Computed values

compound & space group & system & experiment & theory & result \\
\hline
In4NP3 & R3m & -3% uniaxial strain along [1-100] & - & PBE & lattice constant a 3.984 Å; c-axis length 40.12 Å; mass density 5.009 g/cc; average nearest-neighbor distance 2.412 Å; minimum first-shell distance around P 2.512 Å; maximum distance from P to its first-shell neighbors 2.580 Å \\
trigonal MoReS$_3$Te & P3m1 & under 0.5 GPa & - & PBE+D3(BJ) & lattice constant a 3.279 Å; c-axis length 12.14 Å; mass density 7.433 g/cc; average nearest-neighbor distance 2.449 Å; minimum first-shell distance around Mo 2.406 Å; maximum distance from Mo to its first-shell neighbors 2.707 Å \\
Ta2Cl & C2/m & - & - & r2SCAN & lattice constant a 4.977 Å; unit-cell parameter b 3.369 Å; c-axis length 6.433 Å; mass density 12.27 g/cc; average nearest-neighbor distance 2.609 Å; β (conventional cell) 94.31 ° \\
cubic K$_2$SnBr$_6$ & - & - & a = 10.5 Å (J1_1 (K2PtCl6 type), diffraction); K2SnBr6 (phase not stated): density 3.783 g/cm³ & PBEsol & lattice constant a 10.52 Å; mass density 3.860 g/cc; average nearest-neighbor distance 2.857 Å; minimum first-shell distance around Sn 2.611 Å; maximum distance from Sn to its first-shell neighbors 2.611 Å \\
cubic lead niobium zirconium oxide (Pb$_2$NbZrO$_6$) & Fm$\bar{3}$m & - & - & r2SCAN & lattice constant a 8.220 Å; mass density 8.307 g/cc; average nearest-neighbor distance 2.199 Å \\
BiSbTe$_3$ & - & atomically thin sheet & - & PBE & lattice constant a 4.368 Å; unit-cell parameter b 7.583 Å; average nearest-neighbor distance 3.065 Å; distance between the outermost atomic planes 7.530 Å \\
orthorhombic cadmium cobalt gallium oxide (CdCoGaO$_4$) & Pnma & - & - & PBE+U & lattice constant a 9.077 Å; unit-cell parameter b 2.952 Å; c-axis length 10.65 Å \\
Na5LiS6 & Amm2 & -2.25% biaxial strain in the (001) plane & - & PBE & lattice constant a 5.197 Å; unit-cell parameter b 12.84 Å; c-axis length 7.686 Å; mass density 2.036 g/cc; average nearest-neighbor distance 2.492 Å; minimum first-shell distance around Li 2.773 Å \\
tetragonal strontium aluminum hafnium oxide (SrAl$_2$HfO$_6$) & P4/mmm & under 6 GPa & - & PBE & lattice constant a 3.674 Å; c-axis length 7.357 Å; mass density 6.957 g/cc; average nearest-neighbor distance 1.974 Å \\
trigonal InGa$_3$Se$_2$S$_2$ & P3m1 & (0001)-plane biaxial strain: +2% & - & PBE+D3(BJ) & lattice constant a 3.830 Å; c-axis length 15.71 Å; mass density 4.542 g/cc; average nearest-neighbor distance 2.479 Å; minimum first-shell distance around Ga 2.419 Å; maximum distance from Ga to its first-shell neighbors 2.620 Å \\
NiAgCu2 & R3m & -2% uniaxial strain along [0001] & - & PBE & lattice constant a 2.691 Å; c-axis length 25.14 Å; mass density 9.281 g/cc; average nearest-neighbor distance 2.544 Å; minimum first-shell distance around Ag 2.691 Å; maximum distance from Ag to its first-shell neighbors 2.734 Å \\
Hf2InC MAX phase & P63/mmc & +3% biaxial strain in the (0001) plane & unstrained Hf2InC (MAX phase, P63/mmc): a = 3.3, c = 14.73 Å; unstrained Hf2InC (P63/mmc): density 11.57 g/cm³ (theoretical density from lattice parameters) & PBE & lattice constant a 3.424 Å; c-axis length 14.66 Å; mass density 10.79 g/cc; average nearest-neighbor distance 2.523 Å; minimum first-shell distance around C 2.308 Å; maximum distance from C to its first-shell neighbors 2.308 Å \\
cubic potassium tungsten chloride (K$_2$WCl$_6$) & Fm$\bar{3}$m & under 1 GPa & K2WCl6 (K2PtCl6 type, Fm-3m) at ambient pressure: a = 9.88 Å & PBEsol & lattice constant a 9.509 Å; mass density 3.667 g/cc; average nearest-neighbor distance 2.574 Å \\
MnP-type FeP & Pnma & +2% biaxial strain in the (010) plane & FeP (orthorhombic MnP-type, Pnma): a = 5.197, b = 3.099, c = 5.794 Å (300 K, Pnma setting, diffraction, on the paper's own axes); unstrained FeP (orthorhombic, Pnma): density 6.07 g/cm³ & PBEsol & lattice constant a 5.205 Å; unit-cell parameter b 2.953 Å; c-axis length 5.830 Å; mass density 6.436 g/cc; average nearest-neighbor distance 2.231 Å; minimum first-shell distance around P 2.231 Å \\
orthorhombic yttrium scandium gallium nitride (YSc$_4$GaN$_6$) & Cmmm & (010)-plane biaxial strain: +1.6% & - & r2SCAN & lattice constant a 4.635 Å; unit-cell parameter b 13.40 Å; c-axis length 4.631 Å; mass density 4.879 g/cc; average nearest-neighbor distance 2.204 Å; minimum first-shell distance around Ga 2.185 Å \\
Sc4SeTe5 & Cm & at 4 GPa & - & r2SCAN+D3(BJ) & lattice constant a 14.33 Å; unit-cell parameter b 3.791 Å; c-axis length 9.511 Å; mass density 5.796 g/cc; average nearest-neighbor distance 2.757 Å; average of the 5 shortest interatomic distances from the Sc site 2.837 Å \\
monoclinic Pd$_2$Ni$_2$SiGe$_3$ & Pm & (001)-plane biaxial strain: -3% & - & PBE & lattice constant a 5.472 Å; unit-cell parameter b 3.367 Å; c-axis length 6.272 Å; mass density 8.279 g/cc; average nearest-neighbor distance 2.383 Å; minimum first-shell distance around Ni 2.273 Å \\
hexagonal barium chloride (BaCl$_2$) & P$\bar{6}$2m & -1.5% uniaxial deformation along [11$\bar{2}$0] & unstrained BaCl2 (Pnma): density 3.856 g/cm³ (297 K); unstrained BaCl2 (hexagonal, P-62m): a = 8.113, c = 4.675 Å & PBEsol & lattice constant a 7.985 Å; c-axis length 4.603 Å; mass density 4.125 g/cc; average nearest-neighbor distance 3.094 Å; minimum first-shell distance around Ba 2.996 Å; maximum distance from Ba to its first-shell neighbors 3.344 Å \\
Ba2TiSnO6 & P4/mmm & - & - & PBEsol & lattice constant a 4.054 Å; c-axis length 8.070 Å; mass density 6.726 g/cc; average nearest-neighbor distance 2.158 Å \\
Ni7Al2Ge2 & P-6m2 & - & - & PBEsol & lattice constant a 3.936 Å; c-axis length 9.799 Å; mass density 7.707 g/cc; average nearest-neighbor distance 2.349 Å; minimum first-shell distance around Ni 2.272 Å; maximum distance from Ni to its first-shell neighbors 2.649 Å \\
NiAsP3 & P-1 & - & - & PBE & lattice constant a 5.549 Å; unit-cell parameter b 5.734 Å; c-axis length 5.795 Å \\
monoclinic magnesium cadmium zinc oxide (MgCdZnO$_3$) & P2$_1$ & (001)-plane biaxial strain: +1.5% & - & r2SCAN & lattice constant a 3.415 Å; unit-cell parameter b 5.036 Å; c-axis length 9.294 Å; mass density 5.287 g/cc; average nearest-neighbor distance 2.015 Å; minimum first-shell distance around Mg 1.966 Å \\
orthorhombic yttrium scandium nitride (YSc$_4$N$_5$) & Immm & (100)-plane biaxial strain: -3% & - & PBE & lattice constant a 3.298 Å; unit-cell parameter b 4.477 Å; c-axis length 15.79 Å; mass density 4.827 g/cc; average nearest-neighbor distance 2.237 Å; minimum first-shell distance around Sc 2.233 Å \\
HfWTi2Si4 & Pm & - & - & r2SCAN & lattice constant a 5.007 Å; unit-cell parameter b 3.694 Å; c-axis length 6.505 Å; mass density 7.873 g/cc; average nearest-neighbor distance 2.486 Å; β (conventional cell) 90.13 ° \\
NiAs-type MoN & P63/mmc & - & MoN (hexagonal): density 9.2 g/cm³ (298 K) & PBEsol & lattice constant a 2.829 Å; c-axis length 5.651 Å; mass density 9.322 g/cc; average nearest-neighbor distance 2.160 Å; minimum first-shell distance around Mo 2.160 Å; maximum distance from Mo to its first-shell neighbors 2.160 Å \\
tetragonal Sr$_2$MnO$_3$Cl & P4/nmm & spin-paired calculation & Sr2MnO3Cl (P4/nmm): a = 3.842, c = 14.737 Å (diffraction) & PBEsol & lattice constant a 3.787 Å; c-axis length 14.40 Å; mass density 5.046 g/cc; average nearest-neighbor distance 2.213 Å \\
orthorhombic Ga$_3$AsSb$_2$ & Imm2 & - & - & PBE & lattice constant a 4.288 Å; unit-cell parameter b 12.85 Å; c-axis length 6.053 Å; mass density 5.253 g/cc; average nearest-neighbor distance 2.561 Å \\
orthorhombic intermetallic La$_2$Co$_3$ & Cmce & (001)-plane biaxial strain: -1% & La2Co3 (Cmce): a = 4.853, b = 10.35, c = 7.801 Å (on the paper's own axes) & PBE & lattice constant a 4.721 Å; unit-cell parameter b 10.21 Å; c-axis length 7.934 Å; mass density 7.896 g/cc; average nearest-neighbor distance 2.602 Å; minimum first-shell distance around Co 2.361 Å \\
InGaO3 & R-3 & - & - & PBEsol & lattice constant a 5.242 Å; c-axis length 14.12 Å; mass density 6.898 g/cc; average nearest-neighbor distance 1.988 Å; minimum first-shell distance around O 1.958 Å; maximum distance from O to its first-shell neighbors 2.277 Å \\
anatase-type SnO$_2$ & I4$_1$/amd & -2% uniaxial deformation along [110] & unstrained SnO2 (P42/mnm): density 7 g/cm³ (288 to 298 K) & PBEsol & lattice constant a 3.996 Å; c-axis length 10.32 Å; mass density 6.075 g/cc; average nearest-neighbor distance 2.058 Å; minimum first-shell distance around Sn 2.058 Å; maximum distance from Sn to its first-shell neighbors 2.088 Å \\
anhydrite (CaSO$_4$) & Cmcm & (001)-plane biaxial strain: -2.4% & CaSO4 (Cmcm): a = 6.998, b = 6.245, c = 7.006 Å (diffraction, on the paper's own axes); unstrained CaSO4 (CaSO4 II (anhydrite), Cmcm): density 2.96 g/cm³ & PBEsol & lattice constant a 6.826 Å; unit-cell parameter b 6.035 Å; c-axis length 7.058 Å; mass density 3.110 g/cc; average nearest-neighbor distance 1.628 Å; minimum first-shell distance around Ca 2.362 Å \\
rhombohedral Cs$_6$OBr$_4$ & R$\bar{3}$c & - & - & PBEsol & lattice constant a 13.54 Å; c-axis length 17.19 Å; mass density 4.136 g/cc; average nearest-neighbor distance 3.117 Å \\